As measured, Pb2OF2 (P42/nmc) has a density of 8.16 g/cm³ (single crystal, measured density). At the HSE06 level, Pb2OF2 in P42/mcm shows a theoretical least direct gap of 4.07 eV, a theoretical band gap with spin-orbit coupling of 3.73 eV, a density of 7.46 g/cm³ and an energy above competing phases of 11 meV/atom. At the r²SCAN level, Ba3W2O9 in P-3m1 shows a density of 7.29 g/cm³, an energy above competing phases of 51 meV/atom and a cohesive energy of 6.27 eV/atom. At the HSE06 level, SrAc2S4 in I-42d shows a theoretical band gap of 3.41 eV. When YPt3 (Pm-3m) is measured, the volume is 16.93 Å³/atom (diffraction) and the formation enthalpy is -347.6 kJ/mol (direct synthesis calorimetry). At the PBEsol level, L12 YPt3 (compare: elements) shows a volume in PBEsol of 16.76 Å³ per atom and a formation energy in PBEsol of -0.991 eV per atom. At the r2SCAN+D4 level, As4S7 in P21 shows a net moment of 0.00 μB/atom. At the HSE06 level, Ag2CdSiPo4 in I-4 shows a theoretical least direct gap of 0.11 eV. At the r²SCAN level, Mg2BeTeO6 in Pnma shows an energy of formation of -2.30 eV/atom. According to r²SCAN, Cs2AlF5 in P-6m2 has an energy of formation of -3.45 eV/atom. At the PBE level, KNi2P2 in I4/mmm shows a net moment of 0.00 μB/atom. At the r2SCAN+U level, CaMn2F6 in P-3m1 shows a largest atomic moment of 4.36 μB, a magnetisation of 0.00 T and a lead of parallel spins over the best other order of -5 meV per magnetic atom. As measured, Sm2Ti2O5S2 (I4/mmm) has a volume of 15.22 Å³/atom (diffraction). According to PBE, Sm2Ti2O5S2 in I4/mmm has a volume of 15.5 Å³/atom. According to r²SCAN, GdCoGe in Pnma has a volume of 18.0 Å³/atom. At the r²SCAN level, Ta3W3Ge2 in R32 shows a bulk modulus of 244 GPa. According to r2SCAN+U, LiMn4O8 in Cm has a net moment of 0.38 μB/atom. At the r²SCAN level, Sc2Fe3Co in P63/mmc shows a density of 6.02 g/cm³, an energy above competing phases of 22 meV/atom, a cohesive energy of 4.69 eV/atom and a states at Fermi level of 0.37 per eV per atom. When PdCl2 (Pnnm) is measured, the volume is 23.33 Å³/atom (diffraction). According to rev-vdW-DF2, γ-PdCl2 has a volume of 22.2 Å³/atom. At the r²SCAN level, LaAu2InSi in I4mm shows a density of 10.24 g/cm³, a cohesive energy of 4.21 eV/atom and a states at Fermi level of 0.362 per eV per atom. At the r²SCAN level, SrZnGe in P63/mmc shows a density of 5.08 g/cm³, an energy above competing phases of 15 meV/atom, a cohesive energy of 3.00 eV/atom and a states at Fermi level of 0.23 per eV per atom. According to r2SCAN+U, TlCoIO6 in P312 has an energy of formation of -0.75 eV/atom. At the r²SCAN level, CeMg8Ni in P4/m shows an energy of formation of 0.01 eV/atom. According to r2SCAN+rVV10, CuCr2Se4 in C2/m has an energy of formation of -0.64 eV/atom. According to HSE06, LiPbBr3 in Pnma has a theoretical least direct gap of 4.03 eV. Experiment gives LiIrSn4 (I4/mcm) a volume of 20.21 Å³/atom (diffraction). According to r²SCAN, LiIrSn4 in I4/mcm has a volume of 20.8 Å³/atom. At the r²SCAN level, CuRhO(AsO4) in C2/c shows a net moment of 0.00 μB/atom. At the r²SCAN level, CrTi2O4 in Fd-3m shows a net moment of 0.84 μB/atom. According to r2SCANh, half-Heusler LiMgSb in F-43m has a theoretical least direct gap of 2.59 eV, a theoretical band gap with spin-orbit coupling of 1.54 eV, a density of 3.53 g/cm³ and an energy above competing phases of 218 meV/atom. At the r²SCAN level, LiMgCo4 in F-43m shows a largest atomic moment of 1.89 μB, a magnetisation of 1.00 T, a size of the spin polarisation at Fermi level of 60 % and a lead of parallel spins over the best other order of 128.2 meV per magnetic atom. According to HSE06, MnGeO4 in Pnc2 has a theoretical least direct gap of 3.08 eV. At the PBE level, YBC3 in Pbam shows a density of 4.47 g/cm³, an energy above competing phases of 62 meV/atom, a cohesive energy of 7.05 eV/atom and a states at Fermi level of 0.17 per eV per atom. At the r2SCANh level, Na6Ni3Sn7O20 in P-1 shows a theoretical least direct gap of 3.39 eV and a density of 5.30 g/cm³. At the r2SCAN+U level, CsCoO2 in Pna21 shows a density of 5.15 g/cm³ and an energy above competing phases of 24 meV/atom. At the r²SCAN level, RhO2H in Pnnm (spin polarization neglected) shows a bulk modulus of 248 GPa.